Computed values

In experiments on NaH (Fm-3m) at ambient pressure, the volume is 14.53 Å³/atom (diffraction). When cubic sodium hydride [Fm3̄m] (6 GPa) is calculated with PBE, the mean atomic volume is 12 Å3/atom. Measurements on unstrained Cu (Fm-3m) find a volume of 11.81 Å³/atom (diffraction). When Cu [Fm-3m] (-2.25% biaxial strain in the (001) plane) is calculated with r2SCAN, the mean atomic volume is 11 Å3/atom. In experiments on Mg2Si (Fm-3m), the volume is 21.22 Å³/atom (diffraction). When cubic dimagnesium silicide is calculated with LDA, the mean atomic volume is 20 Å3/atom. As measured, GaAs (F-43m) has a volume of 22.59 Å³/atom (diffraction). We ran PBE on zincblende gallium(III) arsenide [F4̄3m] and found that its mean atomic volume is 24 Å3/atom. In the lab, BN (F-43m) at ambient pressure shows a volume of 5.91 Å³/atom (diffraction). We ran WC on cubic boron nitride [F4̄3m] (16 GPa) and found that its mean atomic volume is 6 Å3/atom. Measurements on MgS (Fm-3m) find a volume of 17.61 Å³/atom (diffraction). When rock-salt MgS [Fm-3m] is calculated with PET-OMat-S (machine-learned potential), the mean atomic volume is 18 Å3/atom. We ran MACE-MPA-0 (machine-learned potential) on tetragonal WTaGe₂Si₂ [P4/mmm] and found that its mean atomic volume is 15 Å3/atom. When tetragonal tantalum monophosphide [I4₁md] (8 GPa) is calculated with PBE, the mean atomic volume is 15 Å3/atom. When LuAu (Pm-3m) is measured, the volume is 21.35 Å³/atom (diffraction). We ran r2SCAN on B2 LuAu [Pm3̄m] and found that its mean atomic volume is 22 Å3/atom. We ran PET-OMAD-S (machine-learned potential) on D022 NbAl3 [I4/mmm] and found that its mean atomic volume is 16 Å3/atom. In experiments on Si (Fd-3m), the volume is 20.02 Å³/atom (diffraction). We ran PBE on elemental silicon-I and found that its mean atomic volume is 20 Å3/atom. In experiments on CdTe (F-43m), the volume is 34.01 Å³/atom (diffraction). We ran r2SCAN on zincblende cadmium(II) telluride and found that its mean atomic volume is 35 Å3/atom. Experiment gives Pt2Si (I4/mmm) at ambient pressure a volume of 15.49 Å³/atom (diffraction). When Pt2Si [I4/mmm] (at 2 GPa) is calculated with r2SCAN, the mean atomic volume is 15 Å3/atom. We ran r2SCAN on half-Heusler ZrCoAs and found that its mean atomic volume is 16 Å3/atom. When cubic nickel(I) iodide [Fm3̄m] is calculated with PBE, the mean atomic volume is 21 Å3/atom. Experimentally, Li2CN2 (I4/mmm) has a volume of 11.78 Å³/atom (diffraction). We ran PBEsol on tetragonal lithium carbodiimide [I4/mmm] and found that its mean atomic volume is 12 Å3/atom. When KBr (Fm-3m) is measured, the volume is 35.69 Å³/atom (diffraction). We ran PBEsol on NaCl-type potassium bromide and found that its mean atomic volume is 35 Å3/atom. Experiment gives CdSe (P63mc) at ambient pressure a volume of 28.05 Å³/atom (diffraction). When zinc-blende CdSe [F-43m] (at 1.5 GPa) is calculated with PBE, the mean atomic volume is 29 Å3/atom. We ran rev-vdW-DF2 on trigonal Pb₂SnS₂Se [P3̄m1] and found that its mean atomic volume is 28 Å3/atom. In the lab, TlBiS2 (R-3m) shows a volume of 26.59 Å³/atom (295 K, diffraction). We ran LDA on rhombohedral thallium bismuth disulfide [R3̄m] and found that its mean atomic volume is 25 Å3/atom. We ran PET-OMAD-S (machine-learned potential) on hexagonal WHfN₂ [P6̄m2] and found that its mean atomic volume is 11 Å3/atom. When AgRhO2 [R-3m] is calculated with PET-MAD-S 1.6 (machine-learned potential) (remark: doubtful: it relaxed to a cell whose proportions differ from the given one's by over 8%), the mean atomic volume is 12 Å3/atom. In experiments on MgB2 (P6/mmm), the volume is 9.68 Å³/atom (diffraction). When hexagonal magnesium diboride is calculated with PBEsol, the mean atomic volume is 9 Å3/atom. As measured, unstrained Na2O (Fm-3m) has a volume of 14.25 Å³/atom (diffraction). We ran optB88-vdW on antifluorite disodium oxide (under uniaxial strain of -2% in the [001] direction) and found that its mean atomic volume is 14 Å3/atom.